According to DFT (PBEsol), a two-dimensional structure of ordered GeS₀.₅Se₁.₅ (fixed Sn₂SSe₃ cell) has a computed bandgap energy of 0.19 eV. According to HSE06@PBE, lead(II) bromide (space group R-3m, #166) (initialized in form 1 of R-3m) has a computed bandgap energy of 3.29 eV. Experiment gives PbBr2 (Pnma) a band gap of 4.1 eV (8 K, two-photon excitation spectroscopy). According to PBE+D3(BJ), WMoS2Se2 (space group Pm) (-1.5% biaxial strain in the (001) plane) has a computed bandgap energy of 0.80 eV. As measured, WMoS2Se2 (alloy, P63/mmc) has an optical gap of 1.74 eV (nanostructure, UV-Vis absorbance). At the DFT-LDA level, ordered Ca₂AlTa₀.₅Nb₀.₅O₆ (space group I4/mmm, #139) shows a computed bandgap energy of 1.28 eV. At the PBEsol+D3 level, BeO (space group P42/mnm) shows a computed bandgap energy of 7.09 eV. Experimentally, BeO (P63mc) has a band gap of 10.6 eV. According to WC, sodium hydrogen selenate (space group P2₁/c, #14) has a computed bandgap energy of 3.81 eV. According to PBE+D3, ordered MgSe₀.₂₅Te₀.₇₅ (space group Cm, #8) (+3% biaxial strain parallel to (001), zero out-of-plane strain) has a computed bandgap energy of 1.79 eV. At the HSE03 level, Ge₂N₂O (space group Cmc2₁, #36) ((001) plane strained biaxially by +3%) shows a computed bandgap energy of 3.28 eV. At the DFT (PBEsol) level, Li₂Ga₅ (space group P4/mbm, #127) shows a computed bandgap energy of 0.00 eV. According to DFT (PBE), L10 NiFe ((001) plane strained biaxially by -2%) has a computed bandgap energy of 0.00 eV. At the GW (G0W0 from PBE) level, HfSSe (space group P3m1, #156) (under uniaxial strain of -1.5% in the [1-100] direction) shows a computed bandgap energy of 1.08 eV. At the PBE0@PBE level, Ga₆P₂As₃Sb (space group Cm, #8) (strained +2.25% in shear between [100] and [010]) (remark: doubtful: a single step from semilocal orbitals may not be sound here) shows a computed bandgap energy of 1.47 eV. At the r2SCAN meta-GGA level, CsO₃Cl (space group R3m, #160) shows a computed bandgap energy of 5.79 eV. At the GLLB-SC level, TiSnS₄ (space group P3m1, #156) shows a computed bandgap energy of 1.03 eV. According to HSE06 hybrid DFT, RbO₃Cl (space group R3m, #160) has a computed bandgap energy of 6.99 eV. According to DFT (PBE), Fe2ZnB2 (space group Cmmm) has a computed bandgap energy of 0.00 eV. According to DFT (PBEsol), ordered Al₀.₇₅Ga₀.₂₅P (space group P-43m, #215) has a computed bandgap energy of 1.49 eV. According to PBE0@PBE, Bi2TaNbO8 (space group Pm) (+3% uniaxial strain along [100]) has a computed bandgap energy of 4.22 eV. At the HSEsol level, matlockite-type BaFI shows a computed bandgap energy of 5.00 eV. At the r²SCANh level, LiFeF₄ (space group I4₁/amd, #141) (remark: not the ground state) shows a computed bandgap energy of 3.54 eV. At the r2SCAN meta-GGA level, Sn2Ge5Si5 (space group P1) (+0.75% shear strain between [010] and [001]) shows a computed bandgap energy of 0.25 eV. At the PBEsol+D3(BJ) level, CdZn₅S₅Se (space group P3m1, #156) ((10-10) plane strained biaxially by -1.6%) shows a computed bandgap energy of 1.32 eV. At the B3LYP level, ordered Al₀.₇₅In₀.₂₅P (space group P-43m, #215) (under uniaxial strain of -1% in the [001] direction) shows a computed bandgap energy of 2.96 eV. At the DFT (PBEsol) level, Sr₃Ti₂SnO₉ (space group P4/mmm, #123) (under uniaxial strain of -1.6% in the [001] direction) shows a computed bandgap energy of 1.84 eV.